compound  space group  system  lab value  functional  remark  result
InAl$_{3}$C$_{3}$  P-6m2  -1.5% axial strain in the [1-100] direction  -  PBEsol  -  volume per atom 13 A^3/atom
SrHfZn2Sb4  P4mm  at 2 GPa  -  PBE  -  volume per atom 25 A^3/atom
Ba2ScTaO6  Amm2  +1% uniaxial strain along [010]  -  PBE  -  energy relative to the unstrained structure 0.816 meV atom⁻¹; uniaxial stress (+ tensile, − compressive) 1.994 GPa
cubic perovskite KMnF3  Pm-3m  -  bulk modulus 63.22 GPa (perovskite, single crystal, 298 K, isothermal, ultrasonic pulse)  r²SCAN  not the ground state  K$_{0}$ 75 GPa
MoReS$_{4}$  -  2D form, lattice fixed to that of MoReSe$_{4}$  -  r²SCAN  -  work function 4.6 eV
SnGeSi$_{14}$  P-42m  biaxial ε$_{∥}$ = -0.8%, (001) plane  -  PBE  -  energy relative to the unstrained structure 1.393 meV atom⁻¹; average in-plane normal stress (+ tensile, − compressive) -1.273 GPa
hexagonal cadmium telluride  P6$_{3}$mc  ε$_{biax}$ = +1.6% in the (0001) plane, all other strains zero  unstrained CdTe (F-43m): highest zone-centre phonon 141 cm⁻¹ (Raman scattering)  WC  without LO-TO splitting  highest optical phonon frequency at Γ 142 cm-1
Tl$_{2}$Al$_{2}$SSe$_{3}$  P3m1  -2.4% axial strain in the [1-100] direction  -  PBE+D3(BJ)  -  lattice constant a 3.805 Å; lattice constant c 16.24 Å; mass per unit volume 5.875 g/cm³; mean nearest-neighbour (NN) spacing 2.540 Å; shortest bond length from Al to its first coordination sphere 2.455 Å; maximum distance from Al to its first-shell neighbors 2.640 Å
B1 barium telluride  -  -  volume 42.62 Å³/atom (diffraction)  LDA  -  volume per atom 41 A^3/atom
zirconium trichloride  P6$_{3}$/mcm  biaxial ε$_{∥}$ = -2.4%, (10-10) plane  -  r²SCAN+rVV10  doubtful: the average over energy may be far from the value at the Fermi level itself, and can even change the other way  density of states N(E) averaged over approximately E$_{F}$ ± 0.2 eV 0.300 states/eV per atom
LuInGa$_{2}$O$_{6}$  P-3m1  -  -  RPBE  doubtful: it includes the strain energy of another functional's geometry  enthalpy of formation -2.0 eV atom⁻¹
Pb4Te3Se  Pm-3m  -  -  PBEsol  -  volume per atom 32 A^3/atom
Ge3Si5  Amm2  +4.5% biaxial strain in the (001) plane  -  Tersoff (force field)  without LO-TO splitting  highest optical phonon frequency at Γ 471 cm-1
AuCs  Pm-3m  -  -  PET-OMAD-S (machine-learned potential)  -  G$_{H}$ 8.30 GPa; Hill-averaged Young's modulus 21.08 GPa; C11 23.45 GPa; C12 11.18 GPa; C44 10.16 GPa; Poisson's ratio (Voigt–Reuss–Hill average) 0.270
AlB$_{2}$As$_{3}$  P3m1  -  -  LDA  doubtful: the gap is so narrow that the bands may be crossed or inverted  computed band-gap energy 0.1 eV
vanadium diselenide  -  2D form, biaxial strain ε$_{∥}$ = +1%  -  rSCAN  -  net magnetization 0.3 μB per atom
paraelectric lithium niobate  -  -  LiNbO3 (R3c): smallest direct gap 4.12 eV (optical absorption)  HSE06@PBE  -  computed minimum vertical band gap 4.616 eV
CoGe2  Cmce  at 2 GPa  CoGe2 (face-centered orthorhombic) at ambient pressure: density 7.5 g/cm³  PBEsol  -  lattice constant a 10.73 Å; lattice constant b 5.573 Å; lattice constant c 5.574 Å; mass per unit volume 8.137 g/cm³; mean nearest-neighbour (NN) spacing 2.433 Å; shortest bond length from Ge to its first coordination sphere 2.428 Å
PbCoBO$_{4}$  Pnma  -  -  PBE+U  -  enthalpy of formation -1.9 eV atom⁻¹
SrFePt  Imma  -2.4% axial strain in the [100] direction  -  PBEsol  -  density of states N(E) averaged over approximately E$_{F}$ ± 0.2 eV 0.733 states/eV per atom; DOS spin polarization near E$_{F}$ -44.04 %; maximum local spin moment 2.605 μ_B; energy relative to the unstrained structure 3.558 meV atom⁻¹; uniaxial stress (+ tensile, − compressive) -2.742 GPa
FeCo$_{3}$  Pmm2  biaxial ε$_{∥}$ = +0.5%, (001) plane  -  PBEsol  -  volume per atom 11 A^3/atom
Ba$_{3}$ZrTi$_{2}$O$_{9}$  Amm2  -  -  r²SCAN  -  lattice constant a 12.06 Å; lattice constant b 5.834 Å; lattice constant c 5.871 Å; mass per unit volume 5.972 g/cm³; mean nearest-neighbour (NN) spacing 2.107 Å
CdZn$_{4}$SeTe$_{4}$  R-3m  -  -  MACE-MPA-0 (machine-learned potential)  without LO-TO splitting  highest optical phonon frequency at Γ 132 cm-1
Zn$_{2}$GeSiN$_{4}$  P2$_{1}$  biaxial ε$_{∥}$ = -1.5%, (001) plane  -  PBEsol  -  energy relative to the unstrained structure 5.975 meV atom⁻¹; average in-plane normal stress (+ tensile, − compressive) -5.803 GPa
CdZnSeTe  R3m  ε$_{biax}$ = +1.6% in the (0001) plane, all other strains zero  -  Stillinger-Weber (force field)  -  energy relative to the unstrained structure 5.341 meV atom⁻¹; average in-plane normal stress (+ tensile, − compressive) 1.880 GPa
lautite (CuAsS)  -  biaxial ε$_{∥}$ = -1%, (010) plane  CuAsS (Pnma): a = 11.347, b = 3.753, c = 5.453 Å (298 K, diffraction, on the paper's own axes); unstrained CuAsS (lautite, Pna21): density 4.9 g/cm³  r²SCAN  -  lattice constant a 11.22 Å; lattice constant b 3.803 Å; lattice constant c 5.355 Å; mass per unit volume 4.955 g/cm³; mean nearest-neighbour (NN) spacing 2.261 Å; shortest bond length from S to its first coordination sphere 2.258 Å
AgCo$_{2}$  P-3m1  -  -  r²SCAN  -  density of states N(E) averaged over approximately E$_{F}$ ± 0.2 eV 0.576 states/eV per atom; mean Fermi velocity ⟨v$_{F}$⟩ 4.690 10⁵ m/s; DOS spin polarization near E$_{F}$ -56.42 %; maximum local spin moment 1.918 μ_B
Na2CaSe2  Ibam  -  -  PBEsol  without LO-TO splitting  highest optical phonon frequency at Γ 271 cm-1
CuScAsCl  R3m  -  -  LDA  -  net magnetization 0.0 μB per atom
Sc$_{2}$PtCdZn$_{2}$  Amm2  -  -  PET-OMAD-S (machine-learned potential)  -  volume per atom 17 A^3/atom
hafnia  Pa-3  -  HfO2 (monoclinic, P21/c): smallest direct gap 5.61 eV (powder, 300 K, diffuse reflectance)  GW (G0W0@PBE)  -  computed minimum vertical band gap 6.053 eV
Ta3NbN4O4  Cm  -  -  r²SCAN  -  volume per atom 14 A^3/atom